Q: What does GGA-PBEsol give for the (11-20) surface of SnSiGe2 in P3m1 (6.2 Å film, hydrogen-capped)?
A: The conduction band minimum below the vacuum level is 3.19 eV.

Q: What does DFT-LDA give for Cd$_4$HgS$_5$ (11-20) in R3m, no. 160 (6.3 Å film)?
A: The conduction band minimum below the vacuum level is 4.56 eV.

Q: What does PBE+D3 give for MgCdSe$_2$ (11-20) in P3m1, no. 156 (8.6 Å film)?
A: The conduction band minimum below the vacuum level is 4.01 eV.

Task: estimate the WC result for CsKSe (110) in F-43m, no. 216 (8.5 Å film).
Answer: conduction band minimum below the vacuum level 1.66 eV

Task: estimate the GGA-PBEsol result for Na$_2$S (001) in Pnma, no. 62 (12.5 Å film).
Answer: conduction band minimum below the vacuum level 1.99 eV

Task: estimate the DFT-LDA result for a sheet of Ge2SSe in Pmc21 (3 layers) (remark: doubtful).
Answer: conduction band minimum below the vacuum level 3.78 eV

Task: estimate the DFT-LDA result for a freestanding sheet of rhombohedral Bi$_2$Se$_3$ (1 layer).
Answer: conduction band minimum below the vacuum level 5.14 eV

Q: What does GGA-PBEsol give for InGa$_3$AlP$_5$ (11-20) in R3m, no. 160 (3.9 Å film)?
A: The conduction band minimum below the vacuum level is 3.80 eV.

Q: What does GGA-PBE give for the (11-20) surface of InAl2Sb3 in P3m1 (9.0 Å film)?
A: The conduction band minimum below the vacuum level is 3.94 eV.

Task: estimate the DFT-LDA result for the (010) surface of Mn2V2O7 in C2/m (4.3 Å film).
Answer: conduction band minimum below the vacuum level 4.57 eV
In experiments on Mn2V2O7 (phase not stated), the electron affinity is 3.9 eV (intrinsically n-doped film, UPS and optical gap).

Task: estimate the r2SCAN meta-GGA result for a freestanding sheet of ε-InSe (3 layers).
Answer: conduction band minimum below the vacuum level 4.58 eV
When InSe (layered, R3m) is measured, the electron affinity is 4.45 eV (few layers).

Task: estimate the GGA-PBEsol result for MgZn$_4$S$_5$ (100) in I-4, no. 82 (4.3 Å film).
Answer: conduction band minimum below the vacuum level 4.21 eV

Task: estimate the GGA-PBEsol result for InGaN$_2$ (11-20) in P3m1, no. 156 (8.4 Å film).
Answer: conduction band minimum below the vacuum level 4.70 eV

Task: estimate the PBE+D4 result for cubic SrF$_2$ (111) in Fm-3m, no. 225 (10.0 Å film).
Answer: conduction band minimum below the vacuum level 1.29 eV

Q: What does SCAN give for beta-Si$_3$N$_4$ (0001) (7.3 Å film)?
A: The conduction band minimum below the vacuum level is 3.80 eV.
In the lab, Si3N4 (amorphous) shows an electron affinity of 2.1 eV.

Q: What does rev-vdW-DF2 give for a freestanding sheet of Sn$_2$PtSSe$_5$ (remark: doubtful)?
A: The conduction band minimum below the vacuum level is 4.89 eV.

Task: estimate the GGA-PBE result for Ge$_2$N$_2$O (010) in Cmc2$_1$, no. 36 (5.8 Å film).
Answer: conduction band minimum below the vacuum level 4.65 eV

Q: What does RPBE give for the (010) surface of α-PbF2 in Pnma (7.7 Å film)?
A: The conduction band minimum below the vacuum level is 2.00 eV.

Task: estimate the GGA-PBEsol result for Hg$_2$AsI (11-20) in R3m, no. 160 (9.0 Å film).
Answer: conduction band minimum below the vacuum level 3.94 eV

Task: estimate the PBE+D3(BJ) result for a freestanding sheet of CrI$_3$ in P3$_1$12, no. 151 (1 layer).
Answer: conduction band minimum below the vacuum level 4.39 eV

Q: What does PBE0@PBE give for ferroelectric LiTaO$_3$ (11-20) (10.4 Å film)?
A: The conduction band minimum below the vacuum level is 2.27 eV.

Q: What does GGA-PBEsol give for wurtzite GaN (10-10) in P6$_3$mc, no. 186 (5.6 Å film)?
A: The conduction band minimum below the vacuum level is 4.01 eV.
In experiments on it, the electron affinity is 4.06 eV ((10-10) face, scanning tunnelling spectroscopy in vacuum).

Task: estimate the HSE06 hybrid DFT result for a freestanding sheet of MoTe$_2$.
Answer: conduction band minimum below the vacuum level 3.49 eV

Task: estimate the r²SCAN+D3(BJ)-ATM result for the (010) surface of Al2GeSiO7 in Cm (11.8 Å film).
Answer: conduction band minimum below the vacuum level 3.69 eV

Q: What does PW91 give for MgCd$_2$ZnTe$_4$ (010) in Cm, no. 8 (4.6 Å film)?
A: The conduction band minimum below the vacuum level is 3.16 eV.

Task: estimate the DFT-LDA result for zinc-blende GaSb (110) in F-43m, no. 216 (8.6 Å film).
Answer: conduction band minimum below the vacuum level 4.25 eV
In experiments on the (110) surface of GaSb (F-43m), the electron affinity is 4.06 eV (single crystal, (110) face, photoelectric threshold minus gap).

Q: What does PBE+D3(BJ) give for SnGe$_5$ (010) in Imm2, no. 44 (12.4 Å film, hydrogen-capped)?
A: The conduction band minimum below the vacuum level is 3.91 eV.

Task: estimate the SCAN result for the (001) surface of MgC2 in I4/mmm (14.1 Å film).
Answer: conduction band minimum below the vacuum level 4.46 eV

Q: What does GGA-PBE give for the (001) surface of TiO2 in Pnma (4.5 Å film)?
A: The conduction band minimum below the vacuum level is 4.21 eV.
Measurements on TiO2 (phase not stated) find an electron affinity of 3.9 eV.

Q: What does HSE06 hybrid DFT give for TlAlPAs (11-20) in P3m1, no. 156 (8.2 Å film)?
A: The conduction band minimum below the vacuum level is 3.92 eV.

Q: What does GGA-PBEsol give for Sr$_3$P$_4$ (010) in Fdd2, no. 43 (4.3 Å film)?
A: The conduction band minimum below the vacuum level is 1.91 eV.

Task: estimate the GGA-PBEsol result for pyrite-type PtSb$_2$ (001) (12.9 Å film).
Answer: conduction band minimum below the vacuum level 4.54 eV